At the MVS level, Cs2AuBr (Cmcm) (at the lattice parameters of Cs2AuCl) shows a calculated minimum direct band gap of 0.586 eV.
According to r2SCANh, Cs2NaNbSe4 (I-42m) has a calculated minimum direct band gap of 2.677 eV.
According to sX-LDA, Ba2NBr (R-3m) has a calculated minimum direct band gap of 1.535 eV.
According to SCAN, GaAl3As2BiSb (Cm) has a calculated minimum direct band gap of 0.288 eV.
In the lab, CdAl2S4 (I-4) shows a band gap of 4.2 eV (tetragonal, approximate). According to DD-r2SCANH, defect chalcopyrite CdAl2S4 has a calculated minimum direct band gap of 4.801 eV.
According to HSE06, Al2B3N5 (I-4m2) has a calculated minimum direct band gap of 4.626 eV.
According to M06-SX, LuScNb2O8 (I-4m2) (at the lattice parameters of LuScV2O8) has a calculated minimum direct band gap of 6.278 eV.
According to BEEF-vdW, Sr2AlNbO6 (I4/m) (+2.4% uniaxial strain along [110], other dimensions held) (remark: doubtful) has a calculated minimum direct band gap of 2.921 eV.
In experiments on Sc0.20Al0.80N (wurtzite, P63mc), the band gap is 5.4 eV (film, optical absorption). At the HSE06 level, ScAl4N5 (I-4m2) shows a calculated minimum direct band gap of 3.829 eV.
At the DD-r2SCANH level, Ga4AlP4As (Imm2) (-1.6% biaxial strain in the (010) plane) shows a calculated minimum direct band gap of 2.098 eV.
At the HLE16 level, SrCaBi2O6 (R3) shows a calculated minimum direct band gap of 2.276 eV.
According to HSE06, MgCd3S4 (I-42m) has a calculated minimum direct band gap of 2.686 eV.
At the LC-ωPBE level, SnSi2Ge3 (Cm) ((001) plane strained biaxially by -2%) shows a calculated minimum direct band gap of 6.102 eV.
At the HSE06 level, Sc4GaN5 (R-3m) shows a calculated minimum direct band gap of 2.467 eV, a directional harmonic mean hole mass ⟨1/mh*⟩⁻¹ of 0.639 mₑ, a Voigt–Reuss–Hill shear modulus of 139.6 GPa, a Young's modulus (Voigt–Reuss–Hill average) of 346.0 GPa, an elastic constant C11 of 444.0 GPa and an elastic constant C12 of 128.3 GPa.
At the HSE06 level, BaSi6N8O (Imm2) shows a calculated minimum direct band gap of 5.650 eV.
According to PBEsol, Pb2Zn2SeSTe2 (Pm) has a calculated minimum direct band gap of 0.846 eV.
According to r2SCAN, Y2AlInO6 (Cm) (-3% biaxial strain in (100), no Poisson relaxation) has a calculated minimum direct band gap of 3.681 eV.
At the HISS level, SrMg2H6 (P-31m) ((11-20) plane strained biaxially by -2.25%) shows a calculated minimum direct band gap of 4.498 eV, an elastic strain energy of 2.995 meV/atom and a mean in-plane stress σ∥ (positive = tensile) of -1.694 GPa.
At the HSE06 level, MgTiIrGa (F-43m) (+1% strain applied along the [111] axis) shows a calculated minimum direct band gap of 1.731 eV, an elastic strain energy of 1.219 meV/atom and a uniaxial stress (tension positive) of 2.740 GPa.
According to r2SCAN+SOC, Rb2SnF2Cl4 (C2/m) (at the lattice parameters of Rb2GeF2Cl4) has a calculated minimum direct band gap of 3.863 eV.
According to HSE06, AlInSbBi (Pmm2) (-2.4% biaxial strain in (010), no Poisson relaxation) has a calculated minimum direct band gap of 0.422 eV.
According to HSE06, antiperovskite Mg3NAs (Pm-3m) (pressurized to 10 GPa) has a calculated minimum direct band gap of 2.301 eV.
According to B1WC, Mg5SSe4 (Immm) (+1.2% strain applied along the [010] axis) has a calculated minimum direct band gap of 2.853 eV.
At the HSE06 level, In4P3As (Pmm2) shows a calculated minimum direct band gap of 1.107 eV.
At the GLLB-SC level, Ge3SeTe2 (P3m1) ((0001) plane strained biaxially by -1.2%) shows a calculated minimum direct band gap of 0.978 eV.
At the HSE06 level, MgInBr2Cl (P4/mmm) (+3% uniaxial strain along [110]) shows a calculated minimum direct band gap of 3.536 eV, an elastic strain energy of 2.808 meV/atom and a uniaxial stress (tension positive) of 1.055 GPa.
In experiments on Sc2S3 (Fddd), the band gap is 2.8 eV. According to HSE06, Sc2S3 (C2/m) has a calculated minimum direct band gap of 2.322 eV.
At the r2SCAN+rVV10 level, Pb2GeO4 (P1) (at the lattice parameters of SnPb2O4) shows a calculated minimum direct band gap of 2.009 eV.
According to HISS+SOC, MoSSe (Cm) has a calculated minimum direct band gap of 1.867 eV.
According to DSH, Ca2GeI6 (R-3m) (remark: doubtful: the k-mesh, or the interpolation on it, may be too coarse) has a calculated minimum direct band gap of 4.353 eV.
According to MS2, SnSi7 (Amm2) (+2.25% strain applied along the [001] axis) has a calculated minimum direct band gap of 0.798 eV.
Measurements on unstrained CuInTe2 (chalcopyrite, I-42d) find a band gap of 0.96 eV (300 K). At the HSE06 level, chalcopyrite CuInTe2 (+1.8% [110]/[001] shear strain) shows a calculated minimum direct band gap of 0.997 eV, an elastic strain energy of 0.909 meV/atom and a tangential stress of 0.529 GPa.